DFT results

## Bi2AgIrLu2 (R3m)
r²SCAN+rVV10 results
DOS near EF (about ±0.4 eV): 0.098 states/eV per atom

## Sc2SeTe2 (R-3m), sheet, 3 layers
optB88-vdW results
WF: 5.22 eV

## hcp lithium metal (P6_3/mmc), W substitutional (WLi), 1 of 48 replaced
PET-MAD-S 1.6 (machine-learned potential) results
substitutional energy: 4.49 eV

## (1 0 0)-oriented ordered Sn0.5Ge0.5 surface (Pmna), 4.3 Å film with H-terminated surfaces
r²SCAN results
IP: 5.06 eV

## (1 0 0)-oriented bismuth oxytelluride surface (I4/mmm), 5.9 Å thick layer
LDA results
DOS near EF (about ±0.2 eV): 0.198 states/eV per atom

## spinel In2MnO4, neutral Mn monovacancy (VMn), cell size N_atoms = 28
GGA-PBEsol results
remark: doubtful: the moment doesn't fit the electron count, so bands are partly filled on this k-mesh
net spin magnetisation per cell: 6.341 Bohr magnetons
maximum spin magnetic moment on a single atom: 4.279 Bohr magnetons

## NaLi5P2 (P3m1), (11-20) surface, 8.6 Å film
GGA-PBEsol results
EA: 2.55 eV

## (0 1 0)-oriented AlInSc3N5 surface (Cm), 6.7 Å thick layer
GGA-PBEsol results
IP: 4.14 eV

## Pb3Ca (Pm-3m)
PET-OMAD-S (machine-learned potential) results
atomic volume: 28.7 A^3/atom
measured: volume = 29.25 Å³/atom (diffraction)

## hafnium silicate (I4_1md)
r²SCAN results
calculated density: 7.351 g/cc
average nearest-neighbor distance ⟨dNN⟩: 1.803 Å
lattice constant a: 6.396 Å
cell length c: 5.976 Å
average bond length from Hf to its 6 closest atoms: 2.059 Å
average bond length from Si to its 6 closest atoms: 1.841 Å
measured: HfSiO4 (zircon type (hafnon), I41/amd): density = 6.97 g/cm³ (synthetic)

## AlTi2N (P6_3/mmc)
r²SCAN results
ΔHf: -1.30 eV atom⁻¹

## TaPO (P2_1/c)
r²SCAN results
remark: doubtful: it includes the strain energy of another functional's geometry
ΔHf: -1.53 eV atom⁻¹

## TiMg4N4 (P-43m)
PBE0 results
calculated largest eigenvalue gap in the neighborhood of the Fermi level: 4.134 eV
calculated HOMO-LUMO energy gap ΔEHL: 4.134 eV

## CdPbSe2 (Pmn2_1)
GGA-PBEsol results
S-wave velocity of the polycrystalline material: 1.501 km s⁻¹
Debye temperature ΘD from the average sound velocity: 169.0 K

## ZrHf2Lu (P-6m2)
GGA-PBEsol results
elastic stiffness constant C13: 53.83 GPa
elastic stiffness constant C33: 171.0 GPa
elastic stiffness constant C44: 47.52 GPa
Poisson's ratio (Voigt–Reuss–Hill average): 0.259
polycrystalline P-wave velocity: 3.778 km s⁻¹
S-wave velocity of the polycrystalline material: 2.155 km s⁻¹

## (1 0 1)-oriented dinickel boride surface (I4/mcm), 8.0 Å thick layer
r²SCAN results
surface energy per unit area: 2.49 J/m2

## theta-Al2O3 (C2/m), (001) surface, 5.5 Å film
MACE-MPA-0+D3(BJ) (machine-learned potential) results
surface energy per unit area: 1.23 J/m2
measured: Al2O3 (phase not stated): mean surface energy = 0.905 J/m² (polycrystal)

## L12 Co3Ti, Mo on the Ti site (MoTi), 1 of 8 replaced
LDA results
DOS near EF (about ±0.4 eV): 1.285 states/eV per atom
net spin magnetisation per cell: 0.067 Bohr magnetons
maximum spin magnetic moment on a single atom: 0.004 Bohr magnetons

## TiLiO2, (001)-oriented film, slab thickness of about 8 Å
HSEsol results
remark: doubtful: this k-mesh is coarse for a metal
WF: 2.21 eV

## Bi4Se3SI4 (Pm)
PET-MAD-S 1.6 (machine-learned potential) results
ΔHf: -0.57 eV atom⁻¹

## GeSiO4 (Cmmm), (010) surface, 6.1 Å film
GGA-PBEsol results
IP: 7.98 eV

## ZrHf2S4Se2 (C2/m), neutral antisite S on the Se sublattice (SSe), cell size N_atoms = 27
PBE+D3(BJ) results
mean outward NN displacement Δr around the defect: -0.029 Å
largest atomic shift in the host crystal: 0.034 Å

## RuCoAl2 (P4/mmm)
GGA-PBE results
atomic volume: 12.7 A^3/atom

## ordered AlSe0.5S0.5, Br on the S site (BrS) in a sheet, 1 of 8 replaced
GGA-PBEsol results
remark: doubtful
WF: 3.99 eV

## (1 0 0)-oriented Cd4MgSSe4 surface (Imm2), 4.3 Å thick layer
PBE+D3 results
remark: doubtful: it includes the strain energy of another functional's geometry
surface energy per unit area: 0.50 J/m2

## (1 0 0)-oriented Ga5W2 surface (P4/mbm), 9.1 Å thick layer
r²SCAN+rVV10 results
WF: 4.57 eV

## r-BN (R3m), sheet, 2 layers
HSE results
calculated minimum direct energy gap: 5.920 eV
measured: BN (hexagonal (layered), P63/mmc): smallest direct gap = 6.42 eV (film, 300 K, photocurrent excitation spectroscopy)

## (1 0 0)-oriented FeMn2Ge surface (Ama2), 6.2 Å thick layer
PET-OMat-S (machine-learned potential) results
surface energy per unit area: 1.64 J/m2

## (1 0 0)-oriented ZnCd2S2Se surface (I-4m2), 8.1 Å thick layer
GGA-PBEsol results
IP: 5.71 eV

## CuPtAsS2 (Cmc2_1), neutral S monovacancy (VS) (next to 2 Cu and 2 Pt), supercell size: 30 atoms, reference: pure elements
r²SCAN results
defect formation enthalpy ΔHf: 2.17 eV

## TiNb2Mo2N5 (P3m1), neutral Nb vacancy (site 2 of 2), 40-atom cell, from the pure elements
r²SCAN results
remark: doubtful: it includes the strain energy of another functional's geometry
defect formation enthalpy ΔHf: 1.94 eV

## ordered NbAs0.5P0.5 (Imm2)
PET-MAD-S 1.6 (machine-learned potential) results
ΔHf: -0.95 eV atom⁻¹